LDA gives rhombohedral AlCu [R-3m] (lattice parameters set to PtCu values) a N(E) within ~0.2 eV of E$_F$ of 0.342 states/eV per atom.

MACE-MPA-0 (machine-learned potential) gives cubic LiAgGa$_2$ [Fm-3m] a lowest Γ-point phonon frequency excluding acoustic modes (imaginary reported as negative) of 104.5 cm-1.

PBEsol predicts that rhombohedral LiTaO$_3$ [R-3c] has a volume of 10.6 Å³/atom. Experiment gives LiTaO3 (R3c) a volume of 10.56 Å³/atom (diffraction).

MACE-MPA-0 (machine-learned potential) gives rhombohedral ordered In$_{0.5}$Ga$_{0.5}$As$_{0.5}$Sb$_{0.5}$ [R3m] a lowest Γ-point phonon frequency excluding acoustic modes (imaginary reported as negative) of 40.21 cm-1.